Simulation summary

We ran PBEsol on MnFe2Ni3 (#10) and found that its cell length a is 4.318 Å, its b-axis lattice constant is 2.464 Å, its c is 6.085 Å, its crystallographic density D_x is 8.790 g/cm3, its average distance from each atom to its closest neighbor is 2.449 Å and its ∠(a, c) of the conventional cell is 90.55 deg.

When a tellurium-for-iodine substitution (Te_I) (11-fold site) in barium diiodide (#189) (5.56% Te doping) is calculated with PBEsol, the cell length a is 9.099 Å, the c is 5.042 Å, the average distance from the impurity site to the 11 nearest atoms is 3.898 Å and the relative change in volume per atom is -0.188 %.

When Br substituting for Te in CdHgSeTe (Pmm2) (25% Br) is calculated with r2SCAN, the cell length a is 4.588 Å, the b-axis lattice constant is 4.464 Å, the c is 6.423 Å, the average distance from the impurity site to the 4 nearest atoms is 3.046 Å and the relative change in volume per atom is 1.868 %.

We ran r2SCAN on a calcium-for-magnesium substitution (Ca_Mg) in cadmium dolomite (Mg0.5Cd0.5CO3) (sublattice concentration 1/4) and found that its cell length a is 4.842 Å, its c is 15.85 Å, its average distance from the impurity site to the 6 nearest atoms is 2.284 Å and its relative change in volume per atom is 3.998 %.

When Pt2CuZn (Fm-3m) is calculated with PBEsol, the cell length a is 6.004 Å, the crystallographic density D_x is 15.93 g/cm3, the average distance from each atom to its closest neighbor is 2.600 Å and the minimum nearest-neighbour distance is 2.600 Å.

We ran PBE on beta-TaNO (#14) and found that its cell length a is 5.008 Å, its b-axis lattice constant is 5.066 Å, its c is 5.226 Å, its crystallographic density D_x is 10.72 g/cm3, its average distance from each atom to its closest neighbor is 2.036 Å and its ∠(a, c) of the conventional cell is 99.71 deg. In the lab, it shows a = 4.967, b = 5.035, c = 5.183 Å (baddeleyite (monoclinic), 300 K, powder XRD, on the paper's own axes).

We ran r2SCAN on a mercury-for-gallium substitution (Hg_Ga) (site 5 of 5) in Ga5AlAs6 (#156) (sublattice concentration 1/15) and found that its cell length a is 4.006 Å, its c is 19.86 Å, its average distance from the impurity site to the 4 nearest atoms is 2.602 Å and its relative change in volume per atom is 1.083 %.

When InSbSTe2 (R3m) is calculated with PBE+D3(BJ), the cell length a is 4.180 Å, the c is 27.96 Å, the crystallographic density D_x is 6.167 g/cm3, the average distance from each atom to its closest neighbor is 2.855 Å and the mean interlayer distance is 9.322 Å.

We ran PBE on Zn3AlGaO6 (#160) and found that its cell length a is 3.190 Å and its c is 41.93 Å.

We ran PBEsol on Nb substituting for Zr in ZrO2 (P42/nmc) (under -0.5% of biaxial strain in the (001) plane, 12.5% Nb) and found that its cell length a is 3.569 Å, its c is 5.156 Å, its average distance from the impurity site to the 4 nearest atoms is 1.999 Å and its relative change in volume per atom is -0.601 %.

When β-HGaO2 is calculated with r2SCAN, the cell length a is 2.967 Å, the b-axis lattice constant is 4.337 Å and the c is 4.907 Å.

We ran PBEsol on a nickel-for-palladium substitution (Ni_Pd) in Pt3Pd2 (#12) (sublattice concentration 1/12) and found that its cell length a is 8.655 Å, its b-axis lattice constant is 3.888 Å, its c is 6.130 Å, its average distance from the impurity site to the 12 nearest atoms is 2.714 Å and its relative change in volume per atom is -0.787 %.

We ran PBE on ordered W0.5Mo0.5GeSi (#12) and found that its cell length a is 8.698 Å, its b-axis lattice constant is 3.286 Å, its c is 6.572 Å, its crystallographic density D_x is 9.178 g/cm3, its average distance from each atom to its closest neighbor is 2.652 Å and its ∠(a, c) of the conventional cell is 112.0 deg.

We ran r2SCAN on a zirconium-for-tantalum substitution (Zr_Ta) in TaW3Mo2 (#8) (25% Zr doping) and found that its cell length a is 9.562 Å, its b-axis lattice constant is 4.522 Å, its c is 5.515 Å, its average distance from the impurity site to the 8 nearest atoms is 2.799 Å and its relative change in volume per atom is 0.652 %.

When a germanium-for-aluminum substitution (Ge_Al) in AgSb2AlTe5 (#156) (sublattice concentration 1/4) is calculated with r2SCAN+rVV10, the cell length a is 4.197 Å, the c is 17.13 Å, the average distance from the impurity site to the 6 nearest atoms is 2.955 Å and the relative change in volume per atom is 0.584 %.

When ordered In0.75Al0.25P (#160) is calculated with PBEsol, the cell length a is 4.081 Å and the c is 39.98 Å.